According to HSE06, ordered TiIrSi₀.₅Ge₀.₅ (P6̄m2, no. 187) has a calculated electronic band gap of 0.00 eV.

At the HSE06 level, the MgTi₂Pt₂(100) surface (P4/mbm, no. 127) (11.3 Å thick) shows a calculated electronic band gap of 0.00 eV.

At the HSE06 level, HoAgTe₂ (P4̄2₁m, no. 113) (remark: doubtful) shows a calculated electronic band gap of 1.53 eV.

According to HSE06, a thin (010)-oriented layer of FrLi₂As (thickness: approx. 14 Å, indexing: ordered cell, substitution: In for outermost Li) has a calculated electronic band gap of 1.07 eV.

According to HSE06, a (110)-oriented surface of LaTaO₄ (lanthanum orthotantalate) (Cmc2₁, no. 36) (7.6 Å thick) has a calculated electronic band gap of 5.37 eV.

According to r2SCAN+SOC, WAlO₄ (Cmmm, no. 65) has a calculated electronic band gap of 0.00 eV.

According to OFR2, La₆GaSn₂ (P6̄2m, no. 189) has a calculated electronic band gap of 0.00 eV.

According to PBEsol, the Sc₂PBi(112̄0) surface (R3̄m, no. 166) (7.6 Å thick) has a calculated electronic band gap of 0.00 eV.

At the HSE06 level, a thin (010)-oriented layer of Sr₂ScSbO₆ (ca. 11 Å thick, outermost oxygen exchanged for selenium) shows a calculated electronic band gap of 1.54 eV.

According to HSE06, SrPtAuAl₅ (Imm2, no. 44) has a calculated electronic band gap of 0.00 eV.

At the GW (G0W0 from r2SCAN) level, ScBN2 (P3m1) shows a calculated electronic band gap of 3.11 eV.

According to HISS, the (110) surface of AcSCl (F-43m) (7.4 Å film) has a calculated electronic band gap of 4.23 eV.

According to HSE06, the (101) surface of Zr2Co2Au (P4/mbm) (10.3 Å film) has a calculated electronic band gap of 0.00 eV.

At the HSE06+D3(BJ) level, a 2D slab of ordered W₀.₅Mo₀.₅S₂ (Cmm2, no. 35) (2-layer) shows a calculated electronic band gap of 1.79 eV. Experimentally, W0.5Mo0.5S2 (alloy, P63/mmc) has a band gap of 2.2 eV (1 layer, 300 K, scanning tunnelling spectroscopy).

At the HSE06 level, BaPbCr₂O₈ (I4̄, no. 82) shows a calculated electronic band gap of 3.63 eV.

According to HSE03, the (010) surface of MgHgSe2 (Cm) (10.7 Å film) has a calculated electronic band gap of 1.98 eV.

At the MS0 level, ordered BiSb₃Te₄.₅S₁.₅ (Pm, no. 6) shows a calculated electronic band gap of 0.43 eV.

At the HSE06 level, a thin (0001)-oriented layer of MgAg₃Zn₃ (thickness: approx. 9 Å, indexing: ordered cell, substitution: Hg for outermost Ag) shows a calculated electronic band gap of 0.00 eV.

At the PBEsol+D3(BJ) level, the (010) surface of Ga4AlAs5 (Cm) (8.1 Å film) shows a calculated electronic band gap of 1.00 eV. Measurements on Al0.2Ga0.8As (alloy, F-43m) find a band gap of 1.76 eV (film, low temperature, -400 mV bias, photocurrent onset).

At the PBEsol+DMFT level, arsenopyrite-type rhodium diphosphide shows a calculated electronic band gap of 0.38 eV. As measured, RhP2 (P21/c) has an optical gap of 1.0 eV (powder, 298 K, approximate, diffuse reflectance).

At the PBEsol level, Ti2TaMn (P4/mmm) shows a calculated electronic band gap of 0.00 eV.

At the BEEF-vdW level, a thin (101̄1)-oriented layer of Zn₄Al (roughly 10 Å in thickness, a {733} face of the cubic parent, outermost zinc substituted with cadmium) shows a calculated electronic band gap of 0.00 eV.

At the rev-vdW-DF2 level, Y₃Rh₂In (P4/mmm, no. 123) shows a calculated electronic band gap of 0.00 eV.

According to PBEsol, ordered Zr₁.₅Ti₀.₅CoNiGe₂ (Pm, no. 6) has a calculated electronic band gap of 0.00 eV.

According to PBEsol, a thin (100)-oriented layer of Co₂Pd₂Ni₅ (~10 Å thick, indexed on the ordered crystal's axes) has a calculated electronic band gap of 0.00 eV.

According to HSE06, the Sc₄SiSe₃(100) surface (I4/mmm, no. 139) (8.1 Å thick) has a calculated electronic band gap of 0.00 eV.

At the WC level, Zr₂Nb (P4/nmm, no. 129) shows a calculated electronic band gap of 0.00 eV.

At the r2SCAN level, the Zr₅Fe₄Rh(101) surface (P4/mmm, no. 123) (9.3 Å thick) shows a calculated electronic band gap of 0.00 eV.

According to HSE06, Zr₂GaC (R3m, no. 160) has a calculated electronic band gap of 0.00 eV.

At the HSE12s level, the (001) surface of Ca2AgGaN (P21/m) (14.7 Å film) shows a calculated electronic band gap of 0.00 eV.

According to LDA, Ge₆Se₅S (Imm2, no. 44) has a calculated electronic band gap of 0.00 eV.

At the PBEsol level, the Hf₂TiIrO₈(100) surface (Cmm2, no. 35) (10.0 Å thick) shows a calculated electronic band gap of 0.00 eV.